As measured, Cs2WBr6 (Fm-3m) has a volume of 34.34 Å³/atom (diffraction). When cubic cesium hexabromotungstate(IV) in Fm-3m is calculated with GGA-PBEsol, the cell volume per atom is 32.6 Å³/atom.

We ran Stillinger-Weber (force field) on CdZnTeSe in R3m and found that its cell volume per atom is 28.1 Å³/atom.

In the lab, LiNbO3 (R3c) shows a volume of 10.62 Å³/atom (293 K, diffraction). We ran AM05 on ferroelectric LN in R3c, no. 161 and found that its cell volume per atom is 10.8 Å³/atom.

We ran GGA-PBE on orthorhombic Pd<sub>2</sub>GeSi in Pmn2<sub>1</sub>, no. 31 and found that its cell volume per atom is 15.8 Å³/atom.

We ran PET-OMAD-S (machine-learned potential) on Hf4CN3 in C2/m and found that its cell volume per atom is 11.6 Å³/atom.

Experiment gives FeB (Pnma) a volume of 8.23 Å³/atom (300 K, diffraction). When orthorhombic iron monoboride (FeB) in Pnma, no. 62 is calculated with GGA-PBEsol, the cell volume per atom is 7.7 Å³/atom.

We ran GGA-PBE on monoclinic SrMgZnN<sub>2</sub> in P2/m, no. 10 ((1,1) superlattice) and found that its cell volume per atom is 14.2 Å³/atom.

When orthorhombic MnFeCoNi in Pmmm, no. 47 ((2,2) superlattice) is calculated with GGA-PBE, the cell volume per atom is 11.6 Å³/atom.

When hexagonal MoSSe in P-6m2, no. 187 is calculated with GFN1-xTB (tight binding) (remark: doubtful: it relaxed to a cell whose proportions differ from the given one's by over 8%), the cell volume per atom is 19.0 Å³/atom.

When GeZnO2 in P4mm is calculated with rev-vdW-DF2, the cell volume per atom is 15.0 Å³/atom.

We ran DFT-LDA on tetragonal Li<sub>6</sub>O<sub>2</sub>BrCl in P4/mmm, no. 123 ((2,2) superlattice) and found that its cell volume per atom is 11.4 Å³/atom.

We ran GGA-PBE on triclinic Ga<sub>2</sub>Al<sub>2</sub>Se<sub>3</sub>S<sub>3</sub> in P1, no. 1 ((2,2) superlattice) and found that its cell volume per atom is 24.5 Å³/atom.

We ran PET-OMAD-S (machine-learned potential) on ZrTiTa2W2 in Pmma (1 + 1 superlattice) and found that its cell volume per atom is 17.6 Å³/atom.

We ran GGA-PBEsol on ordered In0.5Ga0.5AlO3 in Pm (2 + 2 superlattice) and found that its cell volume per atom is 10.7 Å³/atom.

When rhombohedral Fe<sub>2</sub>Co<sub>2</sub>PdPtNi<sub>2</sub> in R3m, no. 160 ((1,1) superlattice) is calculated with GGA-PBE, the cell volume per atom is 12.6 Å³/atom.

We ran PET-OMAD-S (machine-learned potential) on orthorhombic W<sub>2</sub>HfTiO<sub>8</sub> in Pmmm, no. 47 ((1,1) superlattice) and found that its cell volume per atom is 11.3 Å³/atom.

When orthorhombic TaVC<sub>2</sub> in Imm2, no. 44 is calculated with PET-OMat-S (machine-learned potential), the cell volume per atom is 10.5 Å³/atom.

Experimentally, CaBr2 (Pnnm) has a volume of 32.74 Å³/atom (diffraction). When orthorhombic calcium bromide is calculated with GGA-PBEsol, the cell volume per atom is 31.9 Å³/atom.

When monoclinic InMgSiN<sub>3</sub> in Cc, no. 9 is calculated with r²SCAN, the cell volume per atom is 12.1 Å³/atom.

As measured, TiS (R-3m) has a volume of 14.86 Å³/atom (diffraction). We ran PET-OMat-S (machine-learned potential) on orthorhombic titanium(II) sulfide (TiS) in Cmcm, no. 63 and found that its cell volume per atom is 14.8 Å³/atom.

When trigonal Mg<sub>3</sub>S<sub>2</sub>Se in P-3m1, no. 164 is calculated with MACE-MPA-0 (machine-learned potential), the cell volume per atom is 18.7 Å³/atom.

When HfSn3Se4S4 in R-3m (2 + 2 superlattice) is calculated with GGA-PBEsol, the cell volume per atom is 24.5 Å³/atom.

When MgCdGe2As4 in I-4 (1 + 1 superlattice) is calculated with GGA-PBE, the cell volume per atom is 25.8 Å³/atom.

We ran vdW-DF2 on orthorhombic LaYRh<sub>2</sub>As<sub>2</sub> in Imm2, no. 44 ((1,1) superlattice) and found that its cell volume per atom is 23.2 Å³/atom.

In the lab, Li2SrNb2O7 (I4/mmm) shows a volume of 11.76 Å³/atom (diffraction). We ran GGA-PBEsol on Ruddlesden–Popper Li<sub>2</sub>SrNb<sub>2</sub>O<sub>7</sub> in I4/mmm, no. 139 and found that its cell volume per atom is 11.7 Å³/atom.

When orthorhombic BST50 (BaSrTi<sub>2</sub>O<sub>6</sub>) in Pmm2, no. 25 ((1,1) superlattice) is calculated with rigid-ion Morse (force field) (remark: doubtful), the cell volume per atom is 12.4 Å³/atom.

When cubic Ni<sub>6</sub>FePt in Fm-3m, no. 225 ((1,1) superlattice) is calculated with GGA-PBE, the cell volume per atom is 11.7 Å³/atom.

We ran GGA-PBEsol on ordered In0.25Ga0.25Al0.5N in P3m1 (2 + 2 superlattice) and found that its cell volume per atom is 11.9 Å³/atom.

We ran r²SCAN on ZnPbHg2S2Te2 in P3m1 (2 + 2 superlattice) and found that its cell volume per atom is 30.7 Å³/atom.

We ran GGA-PBEsol on trigonal Cd<sub>2</sub>Zn<sub>2</sub>Se<sub>2</sub>TeS in P3m1, no. 156 ((2,2) superlattice) and found that its cell volume per atom is 25.7 Å³/atom.

When monoclinic HZO (HfZrO<sub>4</sub>) in Pc, no. 7 is calculated with GGA-PBE, the cell volume per atom is 11.9 Å³/atom.

We ran PET-OMat-S (machine-learned potential) on rhombohedral ScTlSe<sub>2</sub> in R-3m, no. 166 and found that its cell volume per atom is 26.6 Å³/atom.